- monoclinic Hf2ZrS2Se4 in No. 12, two-dimensional (2D) nanosheet, 1L nanosheet: HSE06+D3 ionisation energy 6.31 eV
- monoclinic ordered GaP0.5As0.5 (010) surface in No. 11, 5.9 Å slab: HSE12 ionisation energy 5.38 eV
- trigonal MgBeZn2Te4 (11-20) surface in No. 156, 8.5 Å slab: HISS ionisation energy 6.22 eV
- CsInVCl6 in P312, (11-20) surface, 13.0 Å film: DFT-LDA (remark: not the ground state) ionisation energy 4.52 eV
- NdSF in P4/nmm, (001) surface, 20.4 Å film: DFT (PBEsol) ionisation energy 5.80 eV
- rhombohedral Pb3CdSnS5 (11-20) surface in No. 160, 8.2 Å slab: DFT (r2SCAN) ionisation energy 4.83 eV
- monoclinic ZrPtSSe3 in No. 6, two-dimensional (2D) nanosheet, 2L: MS1 (remark: doubtful) ionisation energy 5.36 eV
- Cs2HOCl, (010) film, about 9 Å thick (on the ordered crystal's own axes), with Tl for the outermost Cs: HISS ionisation energy 5.79 eV
- tetragonal tin monosulfide (100) surface in No. 129, 10.4 Å slab: hybrid DFT (HSE06) ionisation energy 4.50 eV [expt.: SnS (Pnma): ionisation energy = 4.71 eV (single crystal, (100) face, XPS valence band edge and secondary electron cutoff)]
- tetragonal ordered Si0.5Sn0.5 (001) surface in No. 95, H-terminated 8.9 Å slab: hybrid DFT (HSE06) ionisation energy 5.29 eV
- K3CrH6 in Fm-3m, (110) surface, 5.9 Å film: hybrid DFT (HSE06) ionisation energy 4.85 eV
- TiGeO4 in C2/m, (110) surface, 3.5 Å film: PBEsol+U ionisation energy 7.48 eV
- rhombohedral sodium hexachloropalladate(IV) in No. 148, two-dimensional (2D) nanosheet, 4L: HSE06+D3 (remark: doubtful: the cell may not be fully relaxed) ionisation energy 8.65 eV
- RbCuF3, (100) film, about 12 Å thick, with H for the outermost F: hybrid DFT (HSE06) (remark: doubtful) ionisation energy 5.76 eV
- WMoS2Te2, sheet: DFT (PBEsol) (remark: doubtful) ionisation energy 4.45 eV
- rhombohedral MgSc2MnO6 (11-20) surface in No. 148, 5.3 Å slab: DFT (r2SCAN) ionisation energy 6.19 eV
- Sn2BiSbSe5 in Cm, (010) surface, 8.8 Å film: DFT (r2SCAN) ionisation energy 4.71 eV
- hexagonal molybdenum ditelluride in No. 186, two-dimensional (2D) nanosheet, 3L: MS1 (remark: doubtful) ionisation energy 4.92 eV [expt.: MoTe2 (P63/mmc): ionisation energy = 4.9 eV ((0001) face, photoemission)]
- monoclinic InPS2Se2 (100) surface in No. 5, 11.8 Å slab: HSE12s ionisation energy 6.62 eV
- gallium nitride, thin film exposing the (110) face, ~8 Å thick, outermost Ga replaced by Sc: vdW-DF3-opt1 ionisation energy 3.31 eV
- ZrTiO4 in P-421m, (100) surface, 9.4 Å film: DFT-LDA ionisation energy 7.74 eV
- Ca2HfO4 in Pbam, (100) surface, 11.4 Å film: vdW-DF-C09 ionisation energy 5.52 eV
- monoclinic ordered PdSe0.5S1.5 (100) surface in No. 4, 5.8 Å slab: DFT (PBEsol) ionisation energy 5.35 eV
- rhombohedral ordered In0.25Al0.75P0.75Sb0.25 (11-20) surface in No. 160, 4.1 Å slab: DFT (r2SCAN) ionisation energy 5.84 eV
- ZnAs2 in P43212, (001) surface, 4.8 Å film: DFT (r2SCAN) ionisation energy 5.07 eV
- orthorhombic CsHO (100) surface in No. 62, 11.0 Å slab: HISS+SOC ionisation energy 5.10 eV
- tetragonal ordered Mg0.25Zn0.75O (100) surface in No. 139, 6.4 Å slab: HISS ionisation energy 6.04 eV
- ScBiO3 in P21/c, (100) surface, 13.0 Å film: DFT (r2SCAN) ionisation energy 5.97 eV
- monoclinic ZrNbNO3 (100) surface in No. 4, 10.0 Å slab: hybrid DFT (HSE06) ionisation energy 7.82 eV
- orthorhombic HfTi2GeO8 (001) surface in No. 71, 9.8 Å slab: hybrid DFT (HSE06) ionisation energy 8.05 eV
- PdCrO4 in I41md, (100) surface, 9.5 Å film: hybrid DFT (HSE06) ionisation energy 7.21 eV
- monoclinic Pb5SnS6 (110) surface in No. 10, 7.2 Å slab: hybrid DFT (HSE06) ionisation energy 5.41 eV